Calculated properties

MACE-MPA-0 (machine-learned potential) gives Sn$_{3}$CGe$_{2}$ in I$\bar{4}$m2 (+0.75% (001) biaxial strain) a volume of 24.4 Å³ per atom.
Measurements on Nb2O5 (C2/c) find a volume of 11.91 Å³/atom (diffraction). DFT (PBEsol) gives Nb$_{2}$O$_{5}$ (niobium pentoxide) in Pbam a volume of 17.3 Å³ per atom.
DFT (r2SCAN) gives CdHgSe2 in R3m a volume of 29.2 Å³ per atom.
SevenNet-0 (machine-learned potential) gives SnSiO4 in P-421m a volume of 10.2 Å³ per atom.
DFT (PBEsol) predicts that ScYAl$_{2}$O$_{6}$ in R32 has a volume of 9.7 Å³ per atom.
DFT (r2SCAN) predicts that TiGe$_{2}$S$_{2}$O$_{4}$ in P1 has a volume of 17.8 Å³ per atom.
DFT (PBEsol) predicts that Hg$_{4}$ZnSe$_{5}$ in R3m (ε_[0001] = +1%, uniaxial) has a volume of 27.7 Å³ per atom.
When TiN (Fm-3m) is measured, the volume is 9.51 Å³/atom (diffraction). PET-MAD-S 1.6 (machine-learned potential) predicts that rock-salt TiN in Fm-3m has a volume of 9.5 Å³ per atom.
DFT-LDA gives Pb$_{4}$S$_{2}$SeTe in C2/m a volume of 27.8 Å³ per atom.
PET-OMat-S (machine-learned potential) gives NbMoN$_{2}$ in P3m1 a volume of 12.7 Å³ per atom.
MACE-MPA-0 (machine-learned potential) gives Ga$_{2}$Al$_{2}$AsSb$_{3}$ in R3m (-0.5% (0001) biaxial strain) a volume of 28.2 Å³ per atom.
MACE-MPA-0 (machine-learned potential) gives Zr$_{2}$TiSnTe$_{8}$ in P2/m a volume of 33.4 Å³ per atom.
DFT (PBE) predicts that Cd$_{4}$SeTe$_{3}$ in P4/mmm has a volume of 27.8 Å³ per atom.
DFT (PBEsol) predicts that Ti$_{3}$Pt$_{3}$GeSi$_{2}$ in P$\bar{6}$ has a volume of 14.8 Å³ per atom.
Experiment gives unstrained CrTe (P63/mmc) a volume of 21.31 Å³/atom (diffraction). BLYP predicts that NiAs-type chromium monotelluride (-3% (0001) biaxial strain) has a volume of 24.5 Å³ per atom.
PBEsol+D3(BJ) gives Ga$_{4}$C in P$\bar{4}$3m a volume of 15.4 Å³ per atom.
DFT (r2SCAN) predicts that RuIrO$_{4}$ in P2$_{1}$/c (-4.5% (001) biaxial strain) has a volume of 9.2 Å³ per atom.
rev-vdW-DF2 gives SiSeCl$_{2}$ in C2/m a volume of 23.1 Å³ per atom.
vdW-DF-C09 predicts that CsBa$_{2}$AsCl$_{2}$ in P$\bar{6}$m2 (ε_[11$\bar{2}$0] = +2.25%, uniaxial) has a volume of 35.9 Å³ per atom.
PET-OMat-S (machine-learned potential) gives ScB$_{2}$N$_{3}$ in P3m1 a volume of 8.5 Å³ per atom.
DFT (PBEsol) gives SrEu in Cmmm a volume of 44.9 Å³ per atom.
SevenNet-l3i5 (machine-learned potential) gives Hf$_{3}$P$_{2}$S$_{3}$ in P$\bar{6}$2m (ε_[11$\bar{2}$0] = +1.2%, uniaxial) a volume of 19.4 Å³ per atom.
MACE-MPA-0 (machine-learned potential) gives CdZnTe$_{2}$ in R3m a volume of 33.2 Å³ per atom.
DFT-LDA predicts that InGaAsSb in P3m1 (+0.8% (10$\bar{1}$0) biaxial strain) has a volume of 27.8 Å³ per atom.